Compound, Space group, Functional, Remark, Result, measured
C15 ZrMo2, "Fd-3m, No. 227", SCAN, -, V/N 18.1 Å³/atom, volume 18.36 Å³/atom (diffraction)
FeBr2, P-3m1, HSEsol, -, unit-cell parameter a 3.737 angstrom; unit-cell edge length c 6.534 angstrom, a = 3.78 Å
InBr3, C2/m, revTPSS, it relaxed far from the starting structure, E_f -0.89 eV per atom, formation enthalpy -411.1 kJ/mol (298 K)
skutterudite CeFe4P12, -, DFT-PBEsol, -, V/N 13.4 Å³/atom, -